Computed values

1. Sn₂GeC (P-4m2, tetragonal), +2% equibiaxial strain in (001): DFT (PBEsol) energy relative to the unstrained cell 5.460 meV/atom, mean in-plane stress, positive in tension 2.185 GPa
2. WMoO6 (P21/m): rev-vdW-DF2 volume 13 Å³ per atom
3. CuZr (Cm, monoclinic): DFT (r2SCAN) volume 17 Å³ per atom
4. ordered GaTe₀.₅Se₀.₅ (R3m, rhombohedral), at p = 2 GPa: PBE+D3(BJ) lowest optical phonon at the zone centre (negative if imaginary) 50.28 cm⁻¹
5. RbLi₂CuO₂ (I4mm, tetragonal): DFT (PBEsol) mean electron effective mass 0.71 electron masses
6. ordered Ba₀.₅Sr₀.₅TiO₃ (Fm-3m, cubic), ε_[111] = -3%, uniaxial: PET-OMat-S (machine-learned potential) volume 12 Å³ per atom
7. LaTiSi (I41md): DFT (PBE) volume 24 Å³ per atom
8. Ni₃Pt (Pm-3m, cubic), in the unit cell of Ni₃Fe: PW91 (remark: doubtful) net magnetic moment 0.5 μB per atom [observed: unstrained Ni3Pt (Cu3Au type, Pm-3m): saturation moment per atom = 0.415 μB (0 K, ordered state)]
9. ZrSnSe₄, 2D sheet: DFT (PBEsol) work function 5.8 eV
10. Ga₃Al₃N₅P (Cm, monoclinic), +3% biaxial (001) strain at constant perpendicular cell length: PBE+D4 (remark: doubtful) density of states within about 0.4 eV of the Fermi level 0.019 states/eV per atom
11. MgPbSe2 (R-3m): DFT (PBEsol) formation energy -0.9 eV per atom
12. HfPtS₄ (P2/m, monoclinic): PET-OMAD-S+D3(BJ) (machine-learned potential) lowest optical phonon at the zone centre (negative if imaginary) -71.83 cm⁻¹
13. magnetite (Fe₃O₄) (Fd-3m, cubic), +1.6% biaxial (001) strain at constant perpendicular cell length: DFT (PBEsol) (remark: doubtful: the average over energy may be far from the value at the Fermi level itself, and can even change the other way) spin polarisation near the Fermi level -76.07 %
14. anatase TiO₂ (I4₁/amd, tetragonal), -3% equibiaxial strain in (001): DFT (PBE) lowest optical phonon at the zone centre (negative if imaginary) 142.3 cm⁻¹, mean electronic relative permittivity 6.522, long-wavelength refractive index (mean over directions) 2.554, birefringence (extraordinary less ordinary index) -0.134 [observed: unstrained TiO2 (anatase, I41/amd): electronic permittivity = 6.25 (single crystal, from square of refractive index), refractive index = 2.55 (powder), size of the birefringence = 0.073 (at 589 nm)]
15. ZrNb₄VN₆ (P3m1, trigonal): DFT (PBEsol) volume 10 Å³ per atom
16. ordered In₀.₈Al₀.₂Sb (I-4, tetragonal): DFT (PBE) formation energy -0.1 eV per atom
17. β1-Ni₃Si, +2% equibiaxial strain in (001): GFN1-xTB (tight binding) energy relative to the unstrained cell 2.880 meV/atom, mean in-plane stress, positive in tension 1.110 GPa
18. Mn₂CoPd (P-6m2, hexagonal): DFT (PBE) (remark: not the ground state) net magnetic moment 2.3 μB per atom
19. Tl5AgSe3 (P-62m): DFT (PBE) formation energy -0.2 eV per atom
20. Zr₂WTiSi₄ (Pm, monoclinic), ε_[100] = -2.4%, uniaxial: DFT (r2SCAN) longest distance from Si to its first shell of neighbours 2.812 Å, mean transverse strain 0.680 %
21. TaNbCN (Pm): DFT (PBEsol) lattice constant a 5.150 Å, lattice constant b 2.852 Å, lattice constant c 5.966 Å, density 11.36 g/cm³, mean distance to the nearest neighbour 2.222 Å, β of the conventional cell 90.01 °
22. Sc₃AlO₆ (R3, rhombohedral): MACE-MPA-0 (machine-learned potential) bulk modulus 178 GPa
23. ordered Hf₀.₅Ti₀.₅CuGe (I4mm, tetragonal), +1.2% equibiaxial strain in (110): DFT (PBEsol) lattice constant a 3.698 Å, lattice constant c 13.38 Å, density 9.053 g/cm³, mean distance to the nearest neighbour 2.566 Å, shortest distance from Cu to its first shell of neighbours 2.516 Å, longest distance from Cu to its first shell of neighbours 2.956 Å
24. low cristobalite (SiO₂): GLLB-SC calculated smallest direct gap 9.755 eV [observed: SiO2 (P42/mnm): optical gap = 8.75 eV (single crystal, 290 K, optical absorption threshold)]